With HSE06+D3, we obtain for C34H44 in #2 (at 3 GPa) a calculated lowest direct band-gap energy E_dir of 1.941 eV.

With PET-OMAD-S+D3(BJ) (machine-learned potential), we obtain for C4H8N10O8 in P-1 (+3% biaxial strain in the (001) plane) a volume of 9.8 Å³ per atom. Experiment gives unstrained C4H8N10O8 (P-1) a volume of 9.79 Å³/atom (296 K, diffraction).

With DFT (PBEsol), we obtain for Al6PtIrRh4 in #123 a volume of 13.4 Å³ per atom.

With optPBE-vdW, we obtain for AlAuSc in #189 a volume of 18.8 Å³ per atom.